According to r2SCAN, Co2 Sn1 Zr1 in No. 123 has a volume of 16.1 Å³ per atom. Measurements on Co2 Sn1 Zr1 (Fm-3m) find a volume of 15.13 Å³/atom (diffraction).
According to r2SCAN+rVV10, Ba2 In3 Zn1 in No. 8 has a formation energy of -0.55 eV per atom.
According to r2SCAN, against HSE06's band edges, antisite Si on the N sublattice in β-Si₃N₄ in No. 176 has a defect's donor level, below the conduction-band bottom of 2.14 eV, a defect's acceptor level, above the valence-band top of 4.28 eV, a defect's deepest level, from the nearer band edge of 2.14 eV, a peak of the defect's emission of 3.55 eV and a defect's classical barrier to capture of 4.29 eV.
At the r2SCAN level, LaAgF4 in P-6 shows a magnetic moment of 0.00 μB per atom.
At the r2SCAN with spin-orbit coupling level, rock-salt SnTe shows an inversion energy by r2SCAN (negative if inverted) of -0.14 eV.
According to r2SCAN+rVV10, Ga1 N1 O2 Zn2 in No. 186 has a density of 5.88 g/cm³, an energy above competing phases of 4 meV/atom and a cohesive energy of 4.14 eV/atom.
According to HSE06, Gd1 H1 S2 in No. 11 has a computed least direct gap of 3.03 eV.
At the HSE06 level, Ca2BN in C2/m shows a computed band gap of 0.00 eV.
According to the study of a defect (r2SCAN+rVV10, against HSE06's band edges), the Cl interstitial in P3 Sb1 Sn2 Zn2 in No. 5 has a defect's formation energy in mid-gap, under the growth that favours it of 2.89 eV and an interstitial's formation energy in mid-gap, from its element of 0.91 eV.
At the r2SCAN level, the (21-1) surface of Ba1 O13 Ti6 in No. 2 shows a surface energy of 0.87 J/m².
According to r2SCAN, the (10-10) surface of Pb3 Th5 in No. 193 has a surface energy of 1.14 J/m².
At the r2SCAN level, Ba1 Cu1 Sb1 in No. 194 shows a density of 6.11 g/cm³, an energy above competing phases of -19 meV/atom, a cohesive energy of 3.67 eV/atom and a states at Fermi level of 0.05 per eV per atom.